Computed values

| formula | space group | system | experiment | method | volume [Å³/atom] |
|---|---|---|---|---|---|
| CuNi₅ | P6̄m2 | (0001) plane strained biaxially by +0.75% | - | PBEsol | 11 |
| NiCuPt₄W₂ | P4/nmm | - | - | PBEsol | 14 |
| ScAl₄LaO₉ | Cm | - | - | MACE-MPA-0 (machine-learned potential) | 11 |
| C₈H₆N₂O₂Te₄ | P1̄ | (010) plane strained biaxially by -2% | - | rVV10 | 14 |
| Zn₂Cd₂Se₃Te | C2 | (001) plane strained biaxially by -0.5% | - | PET-MAD-S 1.6 (machine-learned potential) | 27 |
| BAs | P42/mnm | - | BAs (F-43m): volume = 13.63 Å³/atom (diffraction) | GFN1-xTB (tight binding) | 14 |
| Zr₂TiV₂N₅ | R3m | uniaxial strain ∥ [0001]: -1.5% | - | PET-OMat-S (machine-learned potential) | 10 |
| BeHg₂SeTe₂ | P3m1 | - | - | PBEsol | 29 |
| SbB4N5 | I-4 | - | - | MS-PBEl | 8 |
| SnIrMn₂Sc₃Ge₂ | Amm2 | uniaxial strain ∥ [010]: +1.5% | - | MACE-MPA-0 (machine-learned potential) | 18 |
| PbTa₃ | I4̄2m | - | - | HSEsol | 19 |
| NbHfF₆ | Fm3̄m | (111) plane strained biaxially by -0.5% | - | PBEsol | 18 |
| post-perovskite magnesium metagermanate | Cmcm | - | MgGeO3 (C2/c): volume = 10.88 Å³/atom (293 K, diffraction) | MACE-MPA-0 (machine-learned potential) | 9 |
| MnIr₄ | C2/m | under 2 GPa pressure | - | r²SCAN | 14 |
| Al₃CuNiPdZr₃ | P6̄ | (112̄0) plane strained biaxially by +1.5% | - | r²SCAN | 17 |
| Mg5HgS4Se2 | P3m1 | -4.5% biaxial strain in the (11-20) plane | - | WC | 24 |